CoRhP [P4/nmm, No. 129] by r2SCAN → lattice parameter a 3.514 Å, cell parameter along the c axis 5.709 Å, theoretical density 9.083 g/cc, mean nearest-neighbor separation 2.221 Å
GaZn2Ir6Hf3 [Immm, No. 71] by vdW-DF-cx → DOS near E_F (about ±0.4 eV) 0.285 states/eV per atom
MgAlGaSnAs4 [I-4], at 3 GPa by PBEsol → volume per atom 23.9 Å^3/atom
Be2RaAsP [Cmcm, No. 63] by r2SCAN → formation energy per atom -0.75 eV/atom
Sn2S2SeTe [P3m1, No. 156] by rVV10 → volume per atom 26.7 Å^3/atom
Cu2PtZr [Cmcm, No. 63] by LDA (remark: doubtful: it includes the strain energy of another functional's geometry) → formation energy per atom -0.47 eV/atom
BeMgGe2As4 [I-4, No. 82] by r2SCAN (remark: without LO-TO splitting) → highest-frequency Γ mode without LO–TO splitting 475 cm^-1
SnHgAg2STe3 [Cm, No. 8], at 4 GPa by r2SCAN → volume per atom 28.5 Å^3/atom
beta-divanadium pentoxide, biaxially strained by +2.4% in the (001) plane by PET-OMAD-S+D3(BJ) (machine-learned potential) (remark: without LO-TO splitting) → highest-frequency Γ mode without LO–TO splitting 1072 cm^-1; vs measured: unstrained V2O5 (P21/m): highest zone-centre phonon 1017 cm⁻¹ (powder, Raman spectroscopy)
Mg4PbTe2SSe2 [Cm, No. 8] by PBEsol → formation energy per atom -0.94 eV/atom
Zr2Si3C4Ge [R3m, No. 160], at 6 GPa by HISS → calculated bandgap 0.00 eV
Pd4PtNiMg6 [I4/mmm, No. 139] by HISS → volume per atom 15.4 Å^3/atom
HgAg2GeS4 [I-42m, No. 121] by LDA → elastic tensor component C44 24.46 GPa, max. Γ phonon freq. (computed cell) 367.9 cm^-1, Poisson's ratio ν_H in the Hill approximation 0.384, longitudinal sound velocity v_l (polycrystalline) 4.044 km s⁻¹, v_t (polycrystal) 1.755 km s⁻¹, Debye temperature derived from elastic moduli 211.3 K
Mo3S3Se2Te [Cm, No. 8], biaxially strained by +0.75% in the (001) plane by rVV10 → strain energy E_s 1.448 meV/atom, ⟨σ_∥⟩ (tension positive) 1.475 GPa
CuNiGe3O8 [Cm], -0.75% biaxial strain in the (100) plane by BEEF-vdW (remark: doubtful: the cell isn't fully relaxed) → volume per atom 10.7 Å^3/atom
potassium sulfhydrate (KHS) [P2_1/m, No. 11], biaxially strained by -2.4% in the (001) plane by HSE06 → calculated bandgap 4.50 eV
AlHf4C2Se [P-6m2, No. 187] by TASK → DOS near E_F (about ±0.2 eV) 0.166 states/eV per atom
AlB3P2As2 [P3m1, No. 156] by LDA → volume per atom 14.1 Å^3/atom
NiAs-type IrSn [P63/mmc], at 3 GPa by PBEsol (remark: without LO-TO splitting) → highest-frequency Γ mode without LO–TO splitting 183 cm^-1
BSiPN4 [R3] by PBEsol+D3(BJ) → conduction-band effective mass 1.57 m₀
In3GaPSb3 [Pm] by HSEsol → calculated bandgap 0.00 eV
CaO2 [C2/c], +3% uniaxial strain along [010] by r2SCAN → lowest zone-center optical phonon frequency (negative if imaginary) 171.3 cm^-1, direction-averaged optical dielectric constant 3.193, static refractive index n(0) averaged over directions 1.787; vs measured: unstrained CaO2 (tetragonal, I4/mmm): refractive index 1.895 (at 589 nm)
AlCo2Si2 [P-3m1, No. 164], biaxially strained by +0.75% in the (10-10) plane by HSE12s → calculated bandgap 0.00 eV
Al3InAs2Sb2 [R3m, No. 160] by HSE06 → v_t (polycrystal) 2.762 km s⁻¹, Debye temperature derived from elastic moduli 303.2 K
Hf4ZnGaO2 [P-6m2] by SevenNet-0 (machine-learned potential) → elastic tensor component C44 89.38 GPa, Poisson's ratio ν_H in the Hill approximation 0.313, longitudinal sound velocity v_l (polycrystalline) 4.629 km s⁻¹, v_t (polycrystal) 2.417 km s⁻¹, Debye temperature derived from elastic moduli 323.1 K
AlLiCs2Cl6 [Fm-3m, No. 225], biaxially strained by +1.5% in the (111) plane by HSE06+BSE → E_b^exc of the direct-exciton ground state 0.883 eV, refractive index at λ = 589 nm from the Bethe–Salpeter equation 1.860
Cu4ScLuO8 [I-4, No. 82] by r2SCAN → theoretical density 7.024 g/cc, mean nearest-neighbor separation 1.921 Å, lattice parameter a 5.497 Å, cell parameter along the c axis 9.421 Å, Sc–neighbour distance averaged over the 8 closest atoms 2.257 Å, Lu–neighbour distance averaged over the 8 closest atoms 2.324 Å
BiInSb2Te6 [Imm2] by HISS (remark: doubtful) → DOS near E_F (about ±0.2 eV) 0.383 states/eV per atom
Ga3AgRh2 [P4/mmm, No. 123] by PBEsol → lowest zone-center optical phonon frequency (negative if imaginary) 55.56 cm^-1, 300 K lattice-scattering resistivity in the basal plane 35.24 μΩ-cm, phonon-induced electrical resistivity in the c direction at 300 K 26.22 μΩ-cm, EPC constant λ 0.514, electron mean free path at 300 K 6.465 nm
GaAl2In3Sb6 [P31m, No. 157], biaxially strained by +1.5% in the (0001) plane by SevenNet-0 (machine-learned potential) → lowest zone-center optical phonon frequency (negative if imaginary) 44.69 cm^-1
SnY2Se [R-3m, No. 166] by LDA → formation energy per atom -1.36 eV/atom
ScGaSrS4 [P4/nbm, No. 125] by HSE06 → conduction-band effective mass 0.31 m₀